DFT results

When ordered Cs0.25Rb0.75MgBi [#107] is calculated with r2SCAN, the volume is 36.8 Å³/atom.
We ran PBEsol on intermetallic TiPtCu4 [#216] and found that its phonon-limited resistivity at 300 K is 26.5 μΩ cm.
We ran PBEsol on ordered ZnSe0.5Te0.5 [#122] and found that its hole mass (harmonic mean over directions) is 0.221 m_e, its shear modulus (Hill average) is 26.30 GPa, its Young's modulus (Hill average) is 68.38 GPa, its elastic constant C11 is 79.33 GPa and its elastic constant C12 is 45.68 GPa.
When intermetallic ZrAuGa2 [#123] is calculated with OFR2, the volume is 17.1 Å³/atom.
We ran LDA on zirconium ruthenium cobalt silicide (ZrRuCoSi2) [#119] and found that its energy of formation is -0.83 eV/atom.
We ran PBEsol on potassium gold arsenide (K2AuAs) [#63] (remark: doubtful) and found that its static permittivity is 13.2.
We ran r2SCAN on MgTiRhAl [F-43m] and found that its hole mass (harmonic mean over directions) is 0.980 m_e.
When CrNi3Zn2 [P4/mmm] (on the lattice of MoNi3Zn2) is calculated with HSE06, the calculated band gap is 0.00 eV.
We ran HSE06+BSE on KZrF5 [Immm] (-0.5% biaxial strain in the (001) plane) and found that its binding energy of the lowest direct exciton is 3.630 eV, its energy of the lowest bright exciton is 6.821 eV and its refractive index at 589 nm with excitons is 1.452.
When intermetallic Nb4Mo [#87] (+1% (001) biaxial strain) is calculated with HSE06, the calculated band gap is 0.00 eV.
When calcium tin nitride (CaSnN2) [#122] is calculated with r2SCAN, the hole mass (harmonic mean over directions) is 0.802 m_e.
We ran PBEsol+DMFT on intermetallic FeNiPt8 [#10] and found that its calculated band gap is 0.00 eV.
When ordered In0.4Al0.6P [#119] is calculated with TM, the mean electron mass is 0.33 m_e.
We ran PET-OMAD-S (machine-learned potential) on Tl2MgSiS4 [I-42m] and found that its elastic constant C44 is 6.92 GPa and its Poisson's ratio (Hill average) is 0.345.
When titanium monoselenide [#194] (+1% strain applied along the [0001] axis) is calculated with PET-OMAD-S (machine-learned potential), the volume is 16.5 Å³/atom. In experiments on unstrained TiSe (P63/mmc), the volume is 17.06 Å³/atom (diffraction).
When yttrium nickel boride (YNiB2) [#38] (under 4 GPa) is calculated with r2SCAN, the lowest optical phonon at the zone centre (negative if imaginary) is 151.9 cm⁻¹.
When Rh2LaSi2N [#139] ((100)-plane biaxial strain: +4.5%, cell clamped out of plane) is calculated with r2SCAN+SOC, the calculated band gap is 0.00 eV.
When francium thallium niobium sulfide (FrTl2NbS4) [#121] is calculated with rev-vdW-DF2, the calculated smallest direct gap is 2.562 eV.
We ran HSE06 on Pb3GeSn2 [P3m1] and found that its elastic constant C33 is 67.08 GPa, its elastic constant C44 is 15.62 GPa, its Poisson's ratio (Hill average) is 0.288, its longitudinal speed of sound in a polycrystal is 2.911 km/s, its transverse speed of sound in a polycrystal is 1.588 km/s and its elastic Debye temperature is 159.4 K.
We ran HSE06 on intermetallic V5Al [#65] and found that its elastic Debye temperature is 494.1 K.
We ran r2SCAN on fluorite calcium fluoride (under uniaxial strain of +2% in the [110] direction, other dimensions fixed) and found that its static permittivity is 7.6. In experiments on unstrained CaF2 (fluorite, Fm-3m), the static permittivity is 6.79 (at radio frequencies).
When calcium indium iron fluoride (CaInFeF6) [#149] is calculated with PBEsol (remark: doubtful), the mean electron mass is 7.15 m_e.
We ran r2SCAN+rVV10 on tungsten titanium molybdenum selenide (W2TiMoSe8) [#156] (remark: without LO-TO splitting) and found that its top optical phonon is 351 cm-1.
When calcium indate [#11] is calculated with r2SCAN+D3(BJ), the volume is 13.9 Å³/atom.